SrSnO$_3$ (I4/mmm) / r2SCANh / calculated bandgap energy 3.36 eV [expt.: SrSnO3 (Pnma): optical gap = 4.1 eV (roughly, an indirect gap, at an unstated temperature)]
BaHfTe3 (Pnma) / r2SCAN+rVV10 / calculated bandgap energy 0.17 eV
B$_2$SO$_6$ (C2/m) / r2SCAN+rVV10 / calculated bandgap energy 6.90 eV
TlBi5B10O24 (P21) / HSE06+D3 / calculated bandgap energy 3.42 eV
Sr$_2$CeZrO$_6$ (P2$_1$/c) / DFT-HSE06 / calculated bandgap energy 4.34 eV
KCuSc$_2$S$_4$ (R3m) / DFT-HSE06 / calculated bandgap energy 2.00 eV
La$_2$HfO$_5$ (Pnma) / DFT-HSE06 / calculated bandgap energy 5.30 eV
MgZn$_2$O$_3$ (P2$_1$/c) / DFT-HSE06 / calculated bandgap energy 3.43 eV [expt.: MgZn2O3 (alloy, P63mc): band gap = 3.99 eV (film, optical transmission)]
ScGaS3 (P31c) / DFT-HSE06 / calculated bandgap energy 2.26 eV
Ti$_{20}$S$_{21}$ (Imm2) / DFT-HSE06 / calculated bandgap energy 0.00 eV
Ag$_2$PdCl$_4$ (Pbca) / G0W0 with spin-orbit coupling / calculated bandgap energy 2.68 eV
IrPt$_4$Cu$_9$Ga$_2$ (I4/mmm) / r2SCAN+rVV10 / calculated bandgap energy 0.00 eV